* neodymium heptatantalate (P1, No. 1): HSE06 atomic volume 13 Å³ per atom; vs measured: NdTa7O19 (P-6c2): volume = 12.38 Å³/atom (diffraction)
* zinc-blende Ge0.5Si0.5: HSE06+D3 atomic volume 21 Å³ per atom
* Ba3Ir3Al2 (P-62m): vdW-DF3-opt2 theoretical E_gap 0.0 eV
* Sc3CdO (Pm-3m, No. 221): r²SCAN theoretical E_gap 0.0 eV
* Cu2ZnNiO4 (C2/m): r2SCAN+U G 63 GPa, modulus of elasticity 167 GPa
* β-YPS (C2/m, No. 12), temperature: 300: Boltzmann equation in PET-MAD, on a structure that the potential relaxed and DFT didn't relative coherence contribution to the lattice thermal conductivity at 300 K (BTE, machine-learned potential) 3.23 %, four-phonon scattering rate normalized to the total rate for heat-carrying phonons at 300 K (BTE with MLP force constants) 10.8 %, Λ50 at 300 K (phonon BTE, MLIP) 36.5 nm, a-axis lattice thermal conductivity at 300 K (BTE, machine-learned potential) 10.73 W/m-K, bb component of the lattice thermal conductivity tensor at 300 K (BTE with MLIP force constants) 6.56 W/m-K, lattice thermal conductivity along [001] at 300 K obtained by solving the BTE with MLIP force constants 8.08 W/m-K; vs measured: thermal conductivity = 5.4 W/(m K) (295 K), thermal conductivity = 6.5 W/(m K) (polycrystal, 295 K, TDTR on single grains)
* Sn2Sb (P-3m1, No. 164), (01-12) facet: r2SCAN+rVV10 surface energy 0.6 J/m²
* PbLaBi3Nb2O11Te (P21/m, No. 11), (0 0 1) facet: r²SCAN surface energy 0.6 J/m²
* rhombohedral GST-124, temperature: 600, bands: hse06, doping: 20: Boltzmann transport with scattering in proportion to the density of states (r2SCAN's bands fitted to HSE06's, with spin-orbit coupling) n-type Seebeck coefficient S (n = 10²⁰ cm⁻³, T = 600 K, scattering rate ∝ DOS) -36 μV/K, thermoelectric power for 10²⁰ holes/cm³ at 600 K in the DOS scattering model 13 μV/K
* tantalum oxide phosphate (P4/n, No. 85), temperature: 300: Boltzmann equation in r2SCAN+rVV10 mean phonon thermal conductivity κph at 300 K calculated using r2SCAN with van der Waals corrections 12.6 W/m-K, minimum over directions of the lattice thermal conductivity κl at 300 K from r2SCAN Boltzmann transport 10.31 W/m-K, κph anisotropy ratio (max/min, 300 K, r2SCAN-BTE) 1.33, average phonon linewidth-to-frequency ratio at 300 K from the Boltzmann transport equation with r2SCAN 1.13 %, relative coherence contribution to the lattice thermal conductivity at 300 K (BTE, r2SCAN) 1.54 %
* ZrTiO4 (P21212): HSE06 lattice contribution to the thermal conductivity at 300 K, maximum over all directions (Boltzmann transport, HSE06) 4.24 W/m-K
* Ag3Au3Ge10P12 (C2, No. 5): r2SCAN+rVV10 atomic volume 19 Å³ per atom